First-principles data

Task: estimate the PET-OMAD-S (machine-learned potential) result for K4AgAlSn2 (C2/m).
Answer: V/N 34.3 Å^3/atom

Task: estimate the rVV10 result for W3Al (Pm-3n).
Answer: V/N 15.8 Å^3/atom

When unstrained YB2 (P6/mmm) is measured, the volume is 12.12 Å³/atom (diffraction).
Q: What does DFT-PBEsol give for AlB2-type YB2 (P6/mmm) (+0.8% biaxial strain in the (0001) plane)?
A: The V/N is 12.0 Å^3/atom.

Task: estimate the DFT-r2SCAN result for In5P3Sb2 (No. 119).
Answer: V/N 29.3 Å^3/atom

Q: What does PET-OMat-S (machine-learned potential) give for Zn3O4 (Fd-3m)?
A: The V/N is 11.1 Å^3/atom.

Q: What does MACE-MPA-0 (machine-learned potential) give for Ge5S2Se3 (No. 12) (at 1.5 gigapascals)?
A: The V/N is 21.2 Å^3/atom.

Task: estimate the PET-OMAD-S+D3(BJ) (machine-learned potential) result for Mg2HgSeTe2 (No. 156) (biaxially strained by +2.4% in the (0001) plane).
Answer: V/N 30.9 Å^3/atom

Q: What does DFT (LDA) give for AlInO3 (No. 155)?
A: The V/N is 10.4 Å^3/atom.

Q: What does PET-OMAD-S (machine-learned potential) give for GaCu2BSe4 (No. 82)?
A: The V/N is 18.9 Å^3/atom.

Q: What does PET-OMAD-S (machine-learned potential) give for Hg3ZnTe4 (P-4m2) (+1.2% biaxial strain in the (001) plane)?
A: The V/N is 33.1 Å^3/atom.

Task: estimate the DFT-r2SCAN result for GeSb2Se2Te2 (Imm2).
Answer: V/N 30.1 Å^3/atom

Task: estimate the Stillinger-Weber (force field) result for Cd4SSeTe2 (No. 6).
Answer: V/N 29.9 Å^3/atom

Task: estimate the DFT (LDA) result for Zn4CdCuO6 (No. 146).
Answer: V/N 11.9 Å^3/atom

Task: estimate the DFT-PBEsol result for Pb3SeTe2 (No. 164).
Answer: V/N 31.5 Å^3/atom

Task: estimate the PET-OMat-S (machine-learned potential) result for Al4W (No. 8) (biaxially strained by +1% in the (010) plane).
Answer: V/N 16.4 Å^3/atom

Q: What does DFT-PBEsol give for gallium(III) antimonide?
A: The V/N is 28.6 Å^3/atom.

As measured, unstrained HMnO2 (Pnma) has a volume of 8.72 Å³/atom (diffraction).
Q: What does DFT (LDA) give for HMnO2 (No. 14) (+3% uniaxial strain parallel to [100])?
A: The V/N is 6.9 Å^3/atom.

Q: What does MACE-MPA-0 (machine-learned potential) give for AgSbTi2O6 (No. 146)?
A: The V/N is 14.3 Å^3/atom.

Q: What does SevenNet-0 (machine-learned potential) give for Na2AgCuO4 (Amm2) (+1.5% biaxial strain in the (100) plane)?
A: The V/N is 15.3 Å^3/atom.

Q: What does DFT-PBE give for Cu2InAlO4 (C2/m) (+0.5% uniaxial strain along [100])?
A: The V/N is 12.4 Å^3/atom.

Experiment gives Zr3GeO8 (I-42m) a volume of 10.91 Å³/atom (diffraction).
Task: estimate the DFT-PBEsol result for Zr3GeO8 (No. 121).
Answer: V/N 10.9 Å^3/atom

Task: estimate the DFT-PBE result for SiGe (Amm2) (+2.4% biaxial strain in the (100) plane).
Answer: V/N 23.0 Å^3/atom

Task: estimate the DFT-PBEsol result for NiCu9 (P-6m2) (+1% uniaxial strain along [11-20]).
Answer: V/N 11.3 Å^3/atom

Task: estimate the DFT-PBE result for InGaBi2 (P3m1).
Answer: V/N 36.8 Å^3/atom